DFT results

Q: What does DFT (PBE) give for FePtNi6 (space group Fm-3m) (+1% biaxial strain in the (111) plane)?
A: The unit cell dimension a is 7.243 Å, the volumetric mass density is 10.54 g cm⁻³, the average nearest-neighbor distance ⟨d_NN⟩ is 2.547 Å, the shortest center-to-vertex distance in the Pt coordination polyhedron is 2.547 Å, the distance from platinum to the furthest atom in its first coordination sphere is 2.575 Å and the strain perpendicular to the (111) plane is -0.628 %.

Q: What does DFT (LDA) give for HfSi2N4 (space group Pm) (-3% uniaxial strain along [010])?
A: The unit cell dimension a is 7.735 Å, the cell length b is 2.952 Å, the c is 7.800 Å, the volumetric mass density is 5.930 g cm⁻³, the average nearest-neighbor distance ⟨d_NN⟩ is 1.774 Å and the shortest center-to-vertex distance in the Si coordination polyhedron is 1.697 Å.

Task: estimate the DFT (PBE) result for Ca2InTaO6 (space group P4/mmm).
Answer: unit cell dimension a 4.065 Å, c 8.255 Å, volumetric mass density 5.744 g cm⁻³ and average nearest-neighbor distance ⟨d_NN⟩ 2.135 Å

Q: What does DFT (PBEsol) give for Ag2SeP (space group R-3m, no. 166) (at 7.5 GPa)?
A: The unit cell dimension a is 3.728 Å, the c is 17.12 Å, the volumetric mass density is 7.872 g cm⁻³, the average nearest-neighbor distance ⟨d_NN⟩ is 2.550 Å, the shortest center-to-vertex distance in the P coordination polyhedron is 2.515 Å and the distance from phosphorus to the furthest atom in its first coordination sphere is 2.515 Å.

Task: estimate the DFT (PBEsol) result for yttrium scandium indium nitride (YSc2InN4) (space group I-4m2, no. 119) (uniaxial strain ε = -0.8% along [110]).
Answer: unit cell dimension a 4.613 Å, c 9.261 Å, volumetric mass density 5.893 g cm⁻³, average nearest-neighbor distance ⟨d_NN⟩ 2.241 Å, shortest center-to-vertex distance in the Y coordination polyhedron 2.309 Å and distance from yttrium to the furthest atom in its first coordination sphere 2.394 Å

Q: What does DFT (PBEsol) give for Cr2SeTe (space group Pmn21, no. 31) (uniaxial strain ε = +2.4% along [100])?
A: The unit cell dimension a is 3.856 Å, the cell length b is 6.193 Å, the c is 6.486 Å, the volumetric mass density is 6.658 g cm⁻³, the average nearest-neighbor distance ⟨d_NN⟩ is 2.629 Å and the shortest center-to-vertex distance in the Se coordination polyhedron is 2.587 Å.

Task: estimate the DFT (PBE) result for Cu2PbPAs (space group P4mm) (at 2 GPa).
Answer: unit cell dimension a 3.744 Å, c 7.374 Å, volumetric mass density 7.071 g cm⁻³, average nearest-neighbor distance ⟨d_NN⟩ 2.516 Å, shortest center-to-vertex distance in the P coordination polyhedron 2.393 Å and distance from phosphorus to the furthest atom in its first coordination sphere 2.393 Å

Q: What does DFT (PBE) give for AgInAsCl (space group I212121, no. 24) (biaxially strained by -1% in the (001) plane)?
A: The unit cell dimension a is 6.212 Å, the cell length b is 6.645 Å, the c is 11.43 Å, the volumetric mass density is 4.689 g cm⁻³, the average nearest-neighbor distance ⟨d_NN⟩ is 2.593 Å and the shortest center-to-vertex distance in the Ag coordination polyhedron is 2.536 Å.

Task: estimate the PBE+U result for Li2NiInF7 (space group Imma).
Answer: unit cell dimension a 7.566 Å, cell length b 10.51 Å and c 7.049 Å

Q: What does PBE+U give for InFe2GaO5 (space group C2/c)?
A: The unit cell dimension a is 3.435 Å, the cell length b is 5.859 Å, the c is 22.65 Å and the lattice parameter β (conventional cell) is 91.50 degrees.

Q: What does DFT (PBEsol) give for Hf2Sn2SeS7 (space group P1, no. 1) (biaxially strained by +1% in the (001) plane)?
A: The unit cell dimension a is 5.991 Å, the cell length b is 6.431 Å, the c is 6.375 Å, the volumetric mass density is 6.075 g cm⁻³, the average nearest-neighbor distance ⟨d_NN⟩ is 2.552 Å and the shortest center-to-vertex distance in the S coordination polyhedron is 2.507 Å.

Task: estimate the DFT (r2SCAN) result for scandium gold silicide (ScAuSi) (space group P-6m2, no. 187) (biaxially strained by -1% in the (0001) plane).
Answer: unit cell dimension a 4.181 Å, c 6.934 Å, volumetric mass density 8.544 g cm⁻³, average nearest-neighbor distance ⟨d_NN⟩ 2.591 Å, shortest center-to-vertex distance in the Si coordination polyhedron 2.478 Å and distance from silicon to the furthest atom in its first coordination sphere 3.166 Å
In the lab, unstrained ScAuSi (P-6m2) shows a = 4.212 Å (single crystal, single-crystal diffractometry).

Q: What does PBE+D3(BJ) give for gamma-GaSe (space group R3m)?
A: The unit cell dimension a is 3.773 Å, the c is 23.77 Å, the volumetric mass density is 5.056 g cm⁻³, the average nearest-neighbor distance ⟨d_NN⟩ is 2.460 Å, the shortest center-to-vertex distance in the Ga coordination polyhedron is 2.444 Å and the distance from gallium to the furthest atom in its first coordination sphere is 2.477 Å.
As measured, it has a = 3.75, c = 23.91 Å (rhombohedral, 12 atoms per hexagonal cell, Se-rich, 52 to 53.5 at.% Se). As measured, GaSe (hexagonal (lamellar)) has a density of 5.01 g/cm³.

Q: What does PBE+D3(BJ) give for VSn2S3Se3 (space group P3m1, no. 156)?
A: The unit cell dimension a is 3.615 Å, the c is 17.45 Å, the volumetric mass density is 5.225 g cm⁻³ and the average nearest-neighbor distance ⟨d_NN⟩ is 2.571 Å.

Q: What does DFT (LDA) give for MgGeSn2N4 (space group I-4, no. 82)?
A: The unit cell dimension a is 5.009 Å, the c is 8.926 Å, the volumetric mass density is 5.789 g cm⁻³ and the average nearest-neighbor distance ⟨d_NN⟩ is 1.987 Å.

Task: estimate the DFT (PBE) result for nickel manganese selenide (NiMn2Se4) (space group Fd-3m, no. 227) (remark: doubtful).
Answer: unit cell dimension a 10.28 Å, volumetric mass density 5.919 g cm⁻³, average nearest-neighbor distance ⟨d_NN⟩ 2.376 Å, shortest center-to-vertex distance in the Mn coordination polyhedron 2.518 Å and distance from manganese to the furthest atom in its first coordination sphere 2.518 Å

Q: What does DFT (PBE) give for CrVO4-type ferric orthophosphate (biaxially strained by -2% in the (001) plane)?
A: The unit cell dimension a is 5.201 Å, the cell length b is 7.763 Å, the c is 6.561 Å, the volumetric mass density is 3.782 g cm⁻³, the average nearest-neighbor distance ⟨d_NN⟩ is 1.605 Å and the shortest center-to-vertex distance in the O coordination polyhedron is 1.532 Å.
In the lab, FePO4 (Cmcm) shows a = 5.231, b = 7.774, c = 6.333 Å (neutron powder diffraction, on the paper's own axes). In the lab, unstrained FePO4 (ε, orthorhombic, CrVO4 type, Cmcm) shows a density of 3.86 g/cm³ (298 K, average of several determinations, X-ray crystal structure).

Q: What does DFT (PBE) give for Zr4Mn2In5 (space group P2/m)?
A: The unit cell dimension a is 7.580 Å, the cell length b is 3.361 Å, the c is 9.126 Å and the lattice parameter β (conventional cell) is 95.10 degrees.

Task: estimate the DFT (PBEsol) result for LiNa2CuSe2 (space group P-6m2).
Answer: unit cell dimension a 4.155 Å, c 7.901 Å, volumetric mass density 3.857 g cm⁻³, average nearest-neighbor distance ⟨d_NN⟩ 2.631 Å, shortest center-to-vertex distance in the Na coordination polyhedron 3.095 Å and distance from sodium to the furthest atom in its first coordination sphere 3.120 Å

Q: What does DFT (PBE) give for GeSi3O8 (space group P-4m2) (at 3 GPa)?
A: The unit cell dimension a is 5.320 Å, the c is 7.565 Å, the volumetric mass density is 2.209 g cm⁻³, the average nearest-neighbor distance ⟨d_NN⟩ is 1.613 Å, the shortest center-to-vertex distance in the Ge coordination polyhedron is 1.709 Å and the distance from germanium to the furthest atom in its first coordination sphere is 1.709 Å.

Q: What does DFT (PBE) give for gallium aluminum phosphide (Ga3AlP4) (space group Pmm2, no. 25)?
A: The unit cell dimension a is 3.895 Å, the cell length b is 7.787 Å, the c is 5.501 Å, the volumetric mass density is 3.583 g cm⁻³, the average nearest-neighbor distance ⟨d_NN⟩ is 2.381 Å and the shortest center-to-vertex distance in the Al coordination polyhedron is 2.379 Å.

Task: estimate the DFT (PBE) result for cinnabar-phase cadmium(II) telluride.
Answer: unit cell dimension a 4.599 Å, c 10.46 Å, volumetric mass density 6.240 g cm⁻³, average nearest-neighbor distance ⟨d_NN⟩ 2.881 Å, shortest center-to-vertex distance in the Te coordination polyhedron 2.881 Å and distance from tellurium to the furthest atom in its first coordination sphere 2.891 Å
Experimentally, CdTe (cubic, F-43m) has a density of 5.87 g/cm³ (300 K).

Task: estimate the PBE+D3(BJ) result for 2H-WSSe (space group P63mc) (-1% biaxial strain in the (0001) plane).
Answer: unit cell dimension a 3.183 Å, c 12.48 Å, volumetric mass density 8.942 g cm⁻³, average nearest-neighbor distance ⟨d_NN⟩ 2.445 Å, shortest center-to-vertex distance in the S coordination polyhedron 2.405 Å and distance from sulfur to the furthest atom in its first coordination sphere 2.405 Å

Task: estimate the DFT (PBE) result for CdMnO2 (space group R-3m) (at 15 GPa).
Answer: unit cell dimension a 3.172 Å, c 15.60 Å, volumetric mass density 7.308 g cm⁻³, average nearest-neighbor distance ⟨d_NN⟩ 2.209 Å, shortest center-to-vertex distance in the O coordination polyhedron 2.170 Å and distance from oxygen to the furthest atom in its first coordination sphere 2.327 Å

Q: What does rev-vdW-DF2 give for copper aluminum selenide (CuAlSe2) (space group Amm2, no. 38)?
A: The unit cell dimension a is 3.555 Å, the cell length b is 3.530 Å, the c is 13.00 Å, the volumetric mass density is 5.060 g cm⁻³, the average nearest-neighbor distance ⟨d_NN⟩ is 2.497 Å and the shortest center-to-vertex distance in the Al coordination polyhedron is 2.420 Å.
Experimentally, CuAlSe2 (chalcopyrite, I-42d) has a density of 4.7 g/cm³.

Task: estimate the rev-vdW-DF2 result for h-BN (space group P63/mmc) (-1.6% uniaxial strain along [1-100]).
Answer: unit cell dimension a 2.482 Å, c 6.541 Å, volumetric mass density 2.338 g cm⁻³, average nearest-neighbor distance ⟨d_NN⟩ 1.432 Å, shortest center-to-vertex distance in the N coordination polyhedron 1.432 Å and distance from nitrogen to the furthest atom in its first coordination sphere 1.444 Å
Measurements on unstrained BN (hexagonal (h-BN), P63/mmc) find a = 2.504, c = 6.66 Å. Measurements on unstrained BN (hexagonal, P63/mmc) find a density of 2.25 g/cm³ (theoretical).

Task: estimate the DFT (PBE) result for fcc metallic silver.
Answer: unit cell dimension a 4.144 Å, volumetric mass density 10.07 g cm⁻³, average nearest-neighbor distance ⟨d_NN⟩ 2.930 Å and shortest interatomic distance involving Ag 2.930 Å
As measured, Ag (Fm-3m) has a = 4.09 Å (fcc) and a density of 10490 kg/m³ (>99% pure).

Task: estimate the DFT (PBEsol) result for zinc-blende copper monochloride (space group F-43m, no. 216).
Answer: unit cell dimension a 5.295 Å, volumetric mass density 4.429 g cm⁻³, average nearest-neighbor distance ⟨d_NN⟩ 2.293 Å, shortest center-to-vertex distance in the Cl coordination polyhedron 2.293 Å and distance from chlorine to the furthest atom in its first coordination sphere 2.293 Å
Experimentally, CuCl (F-43m) has a = 5.416 Å (nantokite) and a density of 4.139 g/cm³ (sphalerite, 298 K, X-ray density).

Q: What does PBE+U give for Ba2Mg2FeF10 (space group C2/m)?
A: The unit cell dimension a is 18.72 Å, the cell length b is 6.033 Å, the c is 8.083 Å and the lattice parameter β (conventional cell) is 112.2 degrees.

Task: estimate the PBE+D3(BJ) result for NbWS3Te (space group P3m1, no. 156).
Answer: unit cell dimension a 3.228 Å, c 12.76 Å, volumetric mass density 7.219 g cm⁻³, average nearest-neighbor distance ⟨d_NN⟩ 2.500 Å, shortest center-to-vertex distance in the Te coordination polyhedron 2.877 Å and distance from tellurium to the furthest atom in its first coordination sphere 2.877 Å

Task: estimate the DFT (PBEsol) result for tantalum niobium vanadium nitride (Ta3NbV2N6) (space group P321, no. 150) (biaxially strained by +1.6% in the (0001) plane).
Answer: unit cell dimension a 5.183 Å, c 5.576 Å, volumetric mass density 10.52 g cm⁻³, average nearest-neighbor distance ⟨d_NN⟩ 2.066 Å, shortest center-to-vertex distance in the V coordination polyhedron 2.111 Å and distance from vanadium to the furthest atom in its first coordination sphere 2.123 Å

Q: What does DFT (PBEsol) give for gallium aluminum nitride (Ga5AlN6) (space group P3m1, no. 156) (biaxially strained by -0.5% in the (0001) plane)?
A: The unit cell dimension a is 3.155 Å, the c is 15.51 Å, the volumetric mass density is 5.710 g cm⁻³, the average nearest-neighbor distance ⟨d_NN⟩ is 1.926 Å, the shortest center-to-vertex distance in the Al coordination polyhedron is 1.894 Å and the distance from aluminum to the furthest atom in its first coordination sphere is 1.912 Å.